Simulation summary

ScGaAl2As4 in C2/m was studied in r2SCAN meta-GGA, where its V/N equals 19 Å^3/atom. NbMoN2 in R-3m (pressure: 6 GPa) was studied in DFT (PBEsol), where its V/N equals 10 Å^3/atom. Within r2SCAN meta-GGA, Mn6ZnGeN2 in P4/mmm (remark: doubtful) is found to have a V/N of 13 Å^3/atom. Experiment gives C12H12N2Te2 (P-1) at ambient pressure a volume of 11.63 Å³/atom (93 K, diffraction). Within rVV10, C12H12N2Te2 in P-1 (pressure: 2 GPa) is found to have a V/N of 10 Å^3/atom. TiMoAs2 in Pmc2_1 (-1% [001] uniaxial strain) was studied in PET-OMat-S (machine-learned potential), where its V/N equals 17 Å^3/atom. TiGe in Cmmm was studied in r2SCAN meta-GGA, where its V/N equals 16 Å^3/atom. Within r2SCAN meta-GGA, Ru7Co in Fm-3m is found to have a V/N of 13 Å^3/atom. Ba3SiS4O in R3m (pressure: 0.5 GPa) was studied in HSE06 hybrid DFT, where its V/N equals 28 Å^3/atom. Al3NAs2 in P-3m1 was studied in PET-OMAD-S (machine-learned potential), where its V/N equals 14 Å^3/atom. Within r2SCAN meta-GGA, MnPt2Ni8 in C2/m is found to have a V/N of 12 Å^3/atom. Within HSE03, Ni4CuAl3 in Pmmm is found to have a V/N of 12 Å^3/atom. V3InN in Cmcm was studied in DFT (PBEsol), where its V/N equals 13 Å^3/atom.